Simulation summary

Crystal, Space group, System, Theory, Remark, Result, experimental value
InGaP2, P1, -, r²SCAN, -, lattice constant a 4.000 Å; lattice constant b 6.934 Å; lattice constant c 6.973 Å, -
Se2 Te4 W3, "P3m1, No. 156", "tungsten-site tantalum (site 2 of 3), sublattice concentration 1/12", r2SCAN+rVV10, -, lattice constant a 3.465 Å; lattice constant c 21.38 Å; mean distance from the doped site to its 6 nearest neighbours 2.597 Å; change in volume per atom 0.301 %, -
Mo3VS3Se5, P3m1, "Te substituting for Se (site 4 of 5), 1 in 15", r2SCAN+D3(BJ), -, lattice constant a 3.266 Å; lattice constant c 25.44 Å; mean distance from the doped site to its 3 nearest neighbours 2.691 Å; change in volume per atom 1.201 %, -
ZrTiO4, I41md, -, HSE06, -, lattice constant a 6.675 Å; lattice constant c 6.198 Å; density 4.885 g/cm³; mean distance to the nearest neighbour 1.960 Å; shortest distance between two atoms 1.922 Å, "ZrTiO4 (orthorhombic, Pbcn): density 5.06 g/cm³"
ScGaAlN3, P3m1, -, r²SCAN, -, lattice constant a 3.027 Å; lattice constant c 7.346 Å, -
ZnSnF6, R-3, "Ga substituting for Sn, 1 in 4", r²SCAN, -, lattice constant a 5.079 Å; lattice constant c 13.74 Å; mean distance from the doped site to its 6 nearest neighbours 1.905 Å; change in volume per atom -3.657 %, -
C1 Ga1 Hf2, "P6_3/mmc, No. 194", "gallium-site indium, sublattice concentration 1/8", r²SCAN, -, lattice constant a 3.284 Å; lattice constant c 14.04 Å; mean distance from the doped site to its 12 nearest neighbours 3.145 Å; change in volume per atom 1.176 %, -
alpha-K3NiO2, -, -, HSE06, -, lattice constant a 6.045 Å; lattice constant c 13.98 Å, "a = 6.034, c = 14.062 Å (303 K, powder X-ray diffraction)"
Cd1 Cu2 Ge1 Te4, "I-42m, No. 121", -, PBEsol, -, lattice constant a 6.141 Å; lattice constant c 11.89 Å, "a = 6.114 Å (tetragonal, XRD)"
Cu3 Ga4 In1 O8, "Pmm2, No. 25", "gallium-site lead (site 1 of 2), sublattice concentration 1/8", r²SCAN, -, lattice constant a 3.038 Å; lattice constant b 12.00 Å; lattice constant c 5.261 Å; mean distance from the doped site to its 6 nearest neighbours 2.204 Å; change in volume per atom 5.498 %, -
Ga5AlN2As4, Cm, -, r²SCAN, -, lattice constant a 15.97 Å; lattice constant b 3.743 Å; lattice constant c 7.573 Å, -
Mo3 Nb4 Rh1, "Pmmm, No. 47", "molybdenum-site tungsten (14-fold site), sublattice concentration 1/12", r²SCAN, -, lattice constant a 3.220 Å; lattice constant b 4.549 Å; lattice constant c 9.014 Å; mean distance from the doped site to its 14 nearest neighbours 2.964 Å; change in volume per atom 0.075 %, -
Al2 Ge1 Mg1 N4, "Pm, No. 6", "nitrogen-site arsenic (next to 1 Al, 1 Ge and 2 Mg), sublattice concentration 1/16", r²SCAN, -, lattice constant a 5.163 Å; lattice constant b 3.168 Å; lattice constant c 5.651 Å; mean distance from the doped site to its 4 nearest neighbours 2.299 Å; change in volume per atom 4.499 %, -
As6 Co1 Pd1, "C2/m, No. 12", -, r²SCAN, -, lattice constant a 11.86 Å; lattice constant b 8.417 Å; lattice constant c 8.452 Å, -
Al1 Ga2 In1 Sb4, "I-42m, No. 121", "aluminum-site boron, sublattice concentration 1/5", r²SCAN, -, lattice constant a 6.201 Å; lattice constant c 12.38 Å; mean distance from the doped site to its 4 nearest neighbours 2.348 Å; change in volume per atom -2.357 %, -
SnGe5S3Te3, P1, "Al substituting for Ge (site 3 of 5), 1 in 10", PBEsol, -, lattice constant a 4.098 Å; lattice constant b 6.942 Å; lattice constant c 10.76 Å; mean distance from the doped site to its nearest neighbour 2.393 Å; change in volume per atom -0.989 %, -
CdIn7P4As3Sb, P1, far pair, r²SCAN, -, lattice constant a 8.469 Å; lattice constant b 8.554 Å; lattice constant c 14.34 Å; shortest distance between the two Cd atoms 5.746 Å, -
Al4 Co1 Cu1 Ni2, "R-3m, No. 166", -, r²SCAN, -, lattice constant a 4.059 Å; lattice constant c 19.97 Å, -
As1 B3 P2, "Pmm2, No. 25", -, r²SCAN, -, lattice constant a 3.263 Å; lattice constant b 9.791 Å; lattice constant c 4.617 Å, -
Ag1 Cl6 K1 Ru1, "P312, No. 149", "chlorine-site selenium, 5.56% Se doping", r²SCAN, -, lattice constant a 6.618 Å; lattice constant c 6.679 Å; mean distance from the doped site to its nearest neighbour 2.293 Å; change in volume per atom -0.251 %, -
layered lithium niobite, -, "lithium-site cadmium, sublattice concentration 1/8", r²SCAN, -, lattice constant a 2.920 Å; lattice constant c 10.87 Å; mean distance from the doped site to its 6 nearest neighbours 2.295 Å; change in volume per atom 5.363 %, -
Al3 As2 P1, "I-4m2, No. 119", "aluminum-site germanium (next to 2 As and 2 P), sublattice concentration 1/15", r²SCAN, -, lattice constant a 3.975 Å; lattice constant c 16.82 Å; mean distance from the doped site to its 4 nearest neighbours 2.486 Å; change in volume per atom 0.476 %, -
Al3 Cu8, "C2/m, No. 12", "aluminum-site lead (next to 1 Al and 11 Cu), 16.7% Pb doping", r²SCAN, -, lattice constant a 8.328 Å; lattice constant b 3.637 Å; lattice constant c 9.522 Å; mean distance from the doped site to its 12 nearest neighbours 2.733 Å; change in volume per atom 4.652 %, -
In3 Sn1, "P4/mmm, No. 123", -, PBEsol, "doubtful: the cells may differ in a second way, such as a distortion that only some of them made, so their differences needn't come from the stated change", lattice constant a 4.780 Å; lattice constant c 4.527 Å, -
Pb1 S1 Se1 Sn1, "Cm, No. 8", -, HSE06, -, lattice constant a 14.75 Å; lattice constant b 4.159 Å; lattice constant c 8.918 Å; density 6.566 g/cm³; mean distance to the nearest neighbour 2.691 Å; β of the conventional cell 126.1 °, -
Ba1 Li1 P1, "P-6m2, No. 187", -, r²SCAN, -, lattice constant a 4.416 Å; lattice constant c 4.517 Å, -
silver indium selenide, "R-3m, No. 166", "indium-site zinc, 14.3% Zn doping", PBEsol, -, lattice constant a 3.915 Å; lattice constant c 19.26 Å; mean distance from the doped site to its 6 nearest neighbours 2.681 Å; change in volume per atom -1.706 %, -
monoclinic nickel tungstate, -, "tungsten-site gadolinium, sublattice concentration 1/4", PBEsol, not the ground state; doubtful, lattice constant a 4.531 Å; lattice constant b 5.494 Å; lattice constant c 5.081 Å; mean distance from the doped site to its 6 nearest neighbours 2.250 Å; change in volume per atom 1.321 %, -
L12 MnNi3, Pm-3m, "W substituting for Ni, 1 in 24", PBEsol, -, lattice constant a 3.522 Å; mean distance from the doped site to its 12 nearest neighbours 2.522 Å; change in volume per atom 1.547 %, -
Ba1 Cu1 Pt1, "P-6m2, No. 187", "barium-site lanthanum, sublattice concentration 1/8", r²SCAN, -, lattice constant a 4.363 Å; lattice constant c 4.415 Å; mean distance from the doped site to its 12 nearest neighbours 3.279 Å; change in volume per atom -1.648 %, -
Na1 O1 Tl1, "Pmmn, No. 59", -, r²SCAN, -, lattice constant a 3.462 Å; lattice constant b 4.502 Å; lattice constant c 7.790 Å, -
Mo1 S4 Sn3 Te4, "Cm, No. 8", "tellurium-site selenium (4-fold site), sublattice concentration 1/8", r²SCAN, -, lattice constant a 13.44 Å; lattice constant b 8.100 Å; lattice constant c 7.876 Å; mean distance from the doped site to its 4 nearest neighbours 2.878 Å; change in volume per atom -0.362 %, -